Task: estimate the HSE06 hybrid DFT result for neutral Cd_{Zn} (next to 2 S and 2 Se) in Cd3S4Se2Zn3 (P-4m2, #115) (24-atom cell).
Answer: computed widest gap near the Fermi level 2.175 eV and computed gap between filled and empty levels 2.175 eV

Task: estimate the sX-LDA result for sigma-Ni2O7P2 (remark: not the ground state).
Answer: computed widest gap near the Fermi level 6.664 eV, computed gap between filled and empty levels 6.664 eV and largest spin moment on one atom 1.842 μB

Task: estimate the mBJ result for neutral Nb_{Sb} (4-fold site) in Co2NbSb2Sc (Pmn21, #31) (24-atom cell).
Answer: computed widest gap near the Fermi level 0.482 eV and computed gap between filled and empty levels 0.482 eV

Q: What does DD-RSH-CAM give for Sc_{Gd} (site 1 of 3) in monoclinic Gd2O3 (C2/m, #12) (16.7% Sc)?
A: The computed widest gap near the Fermi level is 6.168 eV, the computed gap between filled and empty levels is 6.168 eV, the net spin moment of the cell is 35 μB and the largest spin moment on one atom is 6.983 μB.
In experiments on Gd2O3 (C2/m), the optical gap is 5.1 eV (roughly, at an unstated temperature, by electron energy-loss spectroscopy, on a thinned polycrystal).

Q: What does DD-RSH-CAM give for neutral S_{i} in FeSSe (P21/c, #14) (24-atom cell)?
A: The computed widest gap near the Fermi level is 1.355 eV and the computed gap between filled and empty levels is 1.355 eV.

Task: estimate the HISS result for As8Ga9N (P31m, #157).
Answer: computed widest gap near the Fermi level 0.706 eV and computed gap between filled and empty levels 0.706 eV

Task: estimate the revPBE0 result for Cr substituting for Cu in spinel GeCu2O4 (I41/amd) (1 in 8) (remark: doubtful: the cell isn't fully relaxed).
Answer: computed widest gap near the Fermi level 1.021 eV, computed gap between filled and empty levels 1.021 eV, net spin moment of the cell 3 μB and largest spin moment on one atom 2.618 μB

Task: estimate the HISS result for CsF4Mn (P4/n, #85).
Answer: computed widest gap near the Fermi level 5.256 eV, computed gap between filled and empty levels 5.256 eV and largest spin moment on one atom 3.467 μB
Measurements on CsF4Mn (P4/n) find an ordered moment of 4 μB (for Mn, 2.2 K, neutron powder diffraction).

Q: What does HSE12s give for Cd2Mg3Se8Zn3 (Pm, #6)?
A: The computed widest gap near the Fermi level is 2.416 eV and the computed gap between filled and empty levels is 2.416 eV.

Q: What does B3LYP give for BaO5PdTb2 (P4/mbm, #127) (remark: doubtful)?
A: The computed widest gap near the Fermi level is 4.116 eV.

Task: estimate the r2SCAN+D3(BJ) result for Bi_{Zr} in O3SrZr (Pnma, #62) (1 in 8) (remark: doubtful: the moment doesn't fit the electron count, so bands are partly filled on this k-mesh).
Answer: computed widest gap near the Fermi level 1.688 eV and computed gap between filled and empty levels 0.000 eV

Q: What does GGA-PBEsol give for Sn substituting for Ta in LaTaO4 (Cmc21) (1 in 4)?
A: The computed widest gap near the Fermi level is 3.268 eV and the computed gap between filled and empty levels is 0.147 eV.

Task: estimate the HSE06 hybrid DFT result for Ge substituting for P in Al4PAs3 (I-42m) (1 in 5) (remark: doubtful: the moment doesn't fit the electron count, so bands are partly filled on this k-mesh).
Answer: computed widest gap near the Fermi level 1.651 eV, computed gap between filled and empty levels 0.000 eV, net spin moment of the cell 0.751 μB and largest spin moment on one atom 0.116 μB

Task: estimate the HSE06 hybrid DFT result for Hg_{Li} in LiO3U (R3c, #161) (1 in 8) (remark: doubtful).
Answer: computed widest gap near the Fermi level 1.781 eV

Task: estimate the r2SCAN50 result for a neutral Ga vacancy (site 2 of 3) in InGa3Al3N7 (R3m) (42-atom cell) (remark: doubtful).
Answer: computed widest gap near the Fermi level 2.585 eV

Task: estimate the HSE06 hybrid DFT result for neutral Al_{In} (site 2 of 2) in AlIn6Sb7 (R3, #146) (42-atom cell).
Answer: computed widest gap near the Fermi level 0.641 eV and computed gap between filled and empty levels 0.641 eV

Task: estimate the HSE06 hybrid DFT result for S_{O} (site 8 of 9) in CaGeO3 wollastonite (1 in 18).
Answer: computed widest gap near the Fermi level 5.086 eV and computed gap between filled and empty levels 5.086 eV

Q: What does BLYP give for Ga_{Zn} in O6PtSr3Zn (R-3c, #167) (1 in 4)?
A: The computed widest gap near the Fermi level is 2.403 eV and the computed gap between filled and empty levels is 0.000 eV.

Task: estimate the HSE06 hybrid DFT result for Zn_{Al} (site 1 of 2) in Al3Ga2N5 (I4/mmm, #139) (1 in 15).
Answer: computed widest gap near the Fermi level 3.039 eV and computed gap between filled and empty levels 0.000 eV
Experiment gives Al3Ga2N5 (alloy, P63mc) a band gap of 5.0 eV (film, 10 K, band-edge photoluminescence peak).

Q: What does TASK give for neutral Y_{i} in N2ScY (C2/m, #12) (32-atom cell)?
A: The computed widest gap near the Fermi level is 1.302 eV and the computed gap between filled and empty levels is 0.000 eV.

Q: What does r2SCANh give for InN8Sc7 (P4/mmm, #123)?
A: The computed widest gap near the Fermi level is 1.097 eV and the computed gap between filled and empty levels is 1.097 eV.

Q: What does HSE06 hybrid DFT give for neutral V_{Li} in CrLiS2 (C2/m, #12) (32-atom cell) (remark: doubtful: the k-mesh, or the interpolation on it, may be too coarse)?
A: The computed widest gap near the Fermi level is 2.058 eV.

Task: estimate the M08-HX result for Ga_{Bi} (site 2 of 2) in Bi2O4Sr (C2/m, #12) (1 in 8).
Answer: computed widest gap near the Fermi level 6.455 eV and computed gap between filled and empty levels 6.455 eV

Task: estimate the HSE06 hybrid DFT result for Cs2LiCrI6 (P-3m1).
Answer: computed widest gap near the Fermi level 1.994 eV, computed gap between filled and empty levels 1.994 eV and largest spin moment on one atom 3.286 μB

Task: estimate the DFT-LDA result for CaIrO3-type GeMgO3.
Answer: computed widest gap near the Fermi level 2.739 eV and computed gap between filled and empty levels 2.739 eV
Measurements on GeMgO3 (Pbca) find an optical gap of 5.68 eV (polycrystal, 295 K, diffuse reflectance).

Q: What does HSE06 hybrid DFT give for P substituting for Zn in Cu2ZnSnS4 (I-4) (1 in 4)?
A: The computed widest gap near the Fermi level is 0.642 eV and the computed gap between filled and empty levels is 0.000 eV.

Q: What does WC give for GeSi5 (P-6m2, #187)?
A: The computed widest gap near the Fermi level is 0.282 eV and the computed gap between filled and empty levels is 0.282 eV.

Q: What does AM05 give for neutral Sc_{In} in Al6InN8Sc (P3m1, #156) (64-atom cell)?
A: The computed widest gap near the Fermi level is 2.218 eV and the computed gap between filled and empty levels is 2.218 eV.

Task: estimate the DD-RSH-CAM result for Cs_{Rb} in α-N3Rb (1 in 8).
Answer: computed widest gap near the Fermi level 7.730 eV and computed gap between filled and empty levels 7.730 eV

Task: estimate the HSE06 hybrid DFT result for a neutral H interstitial in CdGa2O4 (P-42m) (28-atom cell).
Answer: computed widest gap near the Fermi level 2.789 eV and computed gap between filled and empty levels 0.000 eV
In the lab, undoped CdGa2O4 (Fd-3m) shows a band gap of 3.5 eV (powder, diffuse reflectance).

Q: What does r2SCAN+rVV10 give for S2Se4Zr3 (P3m1, #156)?
A: The computed widest gap near the Fermi level is 0.650 eV and the computed gap between filled and empty levels is 0.650 eV.

Q: What does GGA-PBEsol give for C substituting for N (site 6 of 6) in Sc3GaAl2N6 (P3m1) (1 in 18)?
A: The computed widest gap near the Fermi level is 1.908 eV and the computed gap between filled and empty levels is 0.730 eV.